[OFR2] Rb₂MoOCl₅ (space group I4mm, no. 107), biaxially strained by +2% in the (110) plane: largest local spin magnetic moment μ_spin = 0.831 Bohr magnetons
[HSE] Ca4RuO6 (space group R-3c): largest local spin magnetic moment μ_spin = 1.561 Bohr magnetons
[GGA-PBEsol] KNaMnH₆ (space group I4̄m2, no. 119): largest local spin magnetic moment μ_spin = 2.973 Bohr magnetons
[PBEsol+SOC] Cr3Pt4Cu (space group P4/mmm) (remark: not the ground state; doubtful): largest local spin magnetic moment μ_spin = 0.738 Bohr magnetons
[HSE12s] FeGaO₄ (space group I4₁md, no. 109), biaxially strained by +0.8% in the (001) plane: largest local spin magnetic moment μ_spin = 3.175 Bohr magnetons
[DFT-LDA] VCdI4 (space group C2/m): largest local spin magnetic moment μ_spin = 2.466 Bohr magnetons
[r²SCAN] murdochite-type Mg₆MnO₈, +1% uniaxial deformation along [001], cell otherwise fixed: largest local spin magnetic moment μ_spin = 2.667 Bohr magnetons
[PBEsol+D3(BJ)] C4H12Br4CuN2 (space group C2/c), at 3 GPa: largest local spin magnetic moment μ_spin = 0.411 Bohr magnetons
[r²SCAN] Mg₂NiO₃ (space group Immm, no. 71): largest local spin magnetic moment μ_spin = 1.608 Bohr magnetons
[GGA-PBEsol] MnPt2Co3 (space group C2/m): largest local spin magnetic moment μ_spin = 2.867 Bohr magnetons
[HISS] K₂CuC₂O₆ (space group Fdd2, no. 43), under 3 GPa pressure: largest local spin magnetic moment μ_spin = 0.779 Bohr magnetons
[HSE] EuCuSF (space group P4/nmm): largest local spin magnetic moment μ_spin = 6.706 Bohr magnetons
[DFT-LDA] Ca2OsBiO6 (space group R-3), -3% biaxial strain in the (0001) plane, other dimensions held: largest local spin magnetic moment μ_spin = 1.464 Bohr magnetons
[GGA-PBEsol] Ba₆Ni₅O₁₅ (space group R32, no. 155), under 3 GPa pressure: largest local spin magnetic moment μ_spin = 1.474 Bohr magnetons
[HSE] Pb₂RuTaO₆ (space group P4/mmm, no. 123), under 5 GPa pressure: largest local spin magnetic moment μ_spin = 0.768 Bohr magnetons
[rev-vdW-DF2] FeS₆F₂ (space group P1̄, no. 2), spin-polarized, FM: largest local spin magnetic moment μ_spin = 3.501 Bohr magnetons
[ωB97X] GdAgS₂ (space group R3̄m, no. 166): largest local spin magnetic moment μ_spin = 6.841 Bohr magnetons
[HSE] Ag₂Cr₃TaS₈ (space group R3̄m, no. 166), parallel (FM) spin order: largest local spin magnetic moment μ_spin = 3.032 Bohr magnetons
[HSE] KLiVF₆ (space group P312, no. 149): largest local spin magnetic moment μ_spin = 0.965 Bohr magnetons
[PBEsol+SOC] Sr₂UCu₂S₅ (space group C2/m, no. 12): largest local spin magnetic moment μ_spin = 1.612 Bohr magnetons, maximum absolute site-resolved orbital moment m_orb = 1.963 Bohr magnetons
[HSE] UCuAs₂ (space group P4/nmm, no. 129), biaxially strained by +1% in the (001) plane (remark: doubtful: differences from other cells or methods may come from unequal k-meshes, smearings or other settings): largest local spin magnetic moment μ_spin = 2.015 Bohr magnetons
[GGA-PBEsol] wolframite-type nickel(II) molybdate (space group P2/c, no. 13), biaxially strained by -2% in the (001) plane: largest local spin magnetic moment μ_spin = 1.420 Bohr magnetons, energy relative to the unstrained structure = 7.772 meV atom⁻¹, average in-plane stress (tensile positive) = -5.878 GPa; vs expt.: unstrained NiMoO4 (C2/m): ordered moment = 1.62 μB (for Ni, 1.5 K, neutron powder diffraction)
[vdW-DF2] Tl₂MnFCl₃ (space group Immm, no. 71) (remark: not the ground state): largest local spin magnetic moment μ_spin = 4.649 Bohr magnetons
[HSE] rosiaite-type NiSb2O6 (space group P-31m), at 3 GPa: largest local spin magnetic moment μ_spin = 1.775 Bohr magnetons; vs expt.: NiSb2O6 (P42/mnm) at ambient pressure: ordered moment = 1.6 μB (for Ni, 1.5 K, neutron powder diffraction)
[DFT-LDA] Sr₃CuPtO₆ (space group C2/c, no. 15): largest local spin magnetic moment μ_spin = 0.000 Bohr magnetons
[WC] LiY₂RuO₆ (space group C2/m, no. 12): largest local spin magnetic moment μ_spin = 1.873 Bohr magnetons
[DD-r²SCANH] Cs₂KMoBr₆ (space group Fm3̄m, no. 225): largest local spin magnetic moment μ_spin = 2.597 Bohr magnetons
[HSE] VTiTaO₆ (space group P4₂nm, no. 102): largest local spin magnetic moment μ_spin = 1.829 Bohr magnetons
[HLE17] Na₂FeBr₄ (space group Cmmm, no. 65), ↑↑↓ spin order: largest local spin magnetic moment μ_spin = 3.548 Bohr magnetons
[PBEsol+SOC] RbH3Cu2S2O10 (space group C2/m) (remark: not the ground state): largest local spin magnetic moment μ_spin = 0.633 Bohr magnetons, maximum absolute site-resolved orbital moment m_orb = 0.073 Bohr magnetons
[HSE] LiLa₂RuO₆ (space group C2/m, no. 12), biaxially strained by -2.4% in the (001) plane: largest local spin magnetic moment μ_spin = 2.105 Bohr magnetons, energy relative to the unstrained structure = 11.05 meV atom⁻¹, average in-plane stress (tensile positive) = -6.078 GPa; vs expt.: unstrained LiLa2RuO6 (P21/c): ordered moment = 2.2 μB (powder, for Ru, neutron diffraction)
[r²SCAN] FePd4Au (space group Pmmm), spins up-up-down-down: largest local spin magnetic moment μ_spin = 3.543 Bohr magnetons, ΔE vs. the FM-start solution = 80.34 meV per Fe atom